Simulation summary

At the PBEsol level, high quartz (SiO2) (under uniaxial strain of -1.2% in the [1-100] direction) shows a strain energy of 0.853 meV/atom and an axial stress under uniaxial loading (tensile positive) of -1.444 GPa.
According to GW (G0W0@PBE), GeTiO4 (space group F-43m) has a computed electronic band gap of 7.0 eV.
According to r2SCAN, a free-standing 2D crystal of TiSSe (uniaxial strain of -1.2% in the sheet plane, transverse to the shortest primitive vector) has an in-plane lateral strain of 0.229 %.
At the LDA level, wurtzite GaN (space group P6_3mc, No. 186) shows a C33 of 402.4 GPa, a C44 of 94.62 GPa, a Poisson's ratio (Hill) of 0.264, an empirical Vickers hardness estimate of 16.82 GPa, a longitudinal acoustic velocity (polycrystalline average) of 7.487 km/s and a transverse sound velocity vt of the polycrystalline aggregate of 4.240 km/s. Measurements on it find a C33 of 398 GPa (wurtzite), a C44 of 101 GPa (wurtzite), a Poisson's ratio of 0.183 (298 K), a microindentation hardness of 10.2 GPa (wurtzite), a longitudinal speed of sound of 7.8 km/s (from the single-crystal elastic constants) and a transverse speed of sound of 4.44 km/s (from the single-crystal elastic constants).
At the PBEsol level, a free-standing 2D crystal of CrGeTe3 (biaxial strain ε∥ = -1.2%) shows an electron affinity χ of 4.7 eV.
At the GFN1-xTB (tight binding) level, B2NP (space group R3m) (+2% biaxial strain in the (0001) plane) shows a volume per atom of 9 Å³ per atom.
According to LDA, GaB3N4 (space group C2/m, No. 12) has a computed minimum direct band gap of 2.063 eV.
According to HSEsol, Ta2O5 (space group Pmm2, No. 25) (under uniaxial strain of -3.6% in the [010] direction, other dimensions fixed) has a computed minimum direct band gap of 4.062 eV. Experimentally, unstrained Ta2O5 (Amm2) has a band gap of 4.0 eV (powder, diffuse reflectance).